| compound | symmetry | case | theory | remark | result | measured |
|---|---|---|---|---|---|---|
| rhombohedral MgAl | R-3m, no. 166 | - | PBE | - | electronic DOS in a window of about ±0.4 eV centered on the Fermi energy 0.436 states/eV per atom | - |
| cubic Sr | Fm-3m, no. 225 | - | vdW-DF-cx | - | electronic DOS in a window of about ±0.4 eV centered on the Fermi energy 1.069 states/eV per atom; Drude plasma energy ħω_p averaged over directions 2.413 eV; orientation-averaged ρλ product 32.21 10⁻¹⁶ Ω m² | - |
| ZrPbPBr | Pmn21 | - | optB88-vdW | without LO-TO splitting | highest optical phonon frequency at Γ 352 cm^-1 | - |
| rock-salt NaI | - | - | PBEsol | - | lattice parameter a 6.407 angstrom | a = 6.473 Å (rocksalt, 298 K) |
| tetragonal Ti$_2$VN$_3$ | I4/mmm, no. 139 | - | r2SCAN | - | volume per atom 9.3 Å3/atom | - |
| tetragonal K$_2$MgH$_2$F$_2$ | I4/mmm, no. 139 | (001) slab, t$_{film}$ = 19.9 Å | PBEsol | - | surface energy per unit area 0.14 J/m2 | - |
| HfZr2N3 | P-3m1 | (10-10) surface, 5.5 Å film | PET-OMat-S (machine-learned potential) | - | surface energy per unit area 2.35 J/m2 | - |
| hcp Ni | P6$_3$/mmc, no. 194 | - | PET-OMat-S (machine-learned potential) | - | volume per atom 10.8 Å3/atom | Ni (Fm-3m): volume = 10.94 Å³/atom (293 K, diffraction) |